{"formula": "LiGaS2 (lithium thiogallate)", "sg": "P-3m1", "case": "substitutional Br impurity at the S site, sublattice concentration 1/18", "xc": "PBE+D3(BJ)", "computed widest gap near the Fermi level [eV]": 1.512, "computed gap between filled and empty levels [eV]": 0.000, "measured": "undoped LiGaS2 (orthorhombic Pna21): band gap 4.15 eV (single crystal, optical absorption)"}
{"formula": "Cd3ZnTe3Se", "sg": "R3m", "xc": "PBE+D3(BJ)", "remark": "doubtful: it includes the strain energy of another functional's geometry", "formation energy [eV per atom]": -0.40}
{"formula": "Hf2ZrTiN4", "sg": "P2/m", "case": "substitutional O impurity at the N site (next to 3 Hf, 2 Ti and 1 Zr), 6.25% O substitution", "xc": "DFT (r2SCAN)", "lattice constant a [Å]": 5.493, "lattice constant b [Å]": 3.171, "lattice constant c [Å]": 5.491, "mean distance from the doped site to its 6 nearest neighbours [Å]": 2.348, "change in volume per atom [%]": 0.292}
{"formula": "Mg2GeSiO6", "sg": "R3", "case": "neutral O self-interstitial, 40-atom cell, chemical potentials of the pure elements", "xc": "MS2", "remark": "doubtful: it includes the strain energy of another functional's geometry", "formation energy [eV]": 2.19}
{"formula": "ordered Ta0.5Nb0.5C(110) surface", "sg": "P4/mmm", "case": "4.4-Å-thick slab", "xc": "DFT-PBEsol", "work function [eV]": 3.54}
{"formula": "Ag3Br2I(110) surface", "sg": "I4/mmm", "case": "11.6-Å-thick slab", "xc": "DFT-PBEsol", "electron affinity [eV]": 4.35}
{"formula": "SrPd2As2", "sg": "I4/mmm", "xc": "optB88-vdW", "density of states within about 0.2 eV of the Fermi level [states/eV per atom]": 0.416}
{"formula": "CuGaSeTe", "sg": "Cc", "xc": "PET-OMAD-S (machine-learned potential)", "lowest optical phonon at the zone centre (negative if imaginary) [cm⁻¹]": 54.29}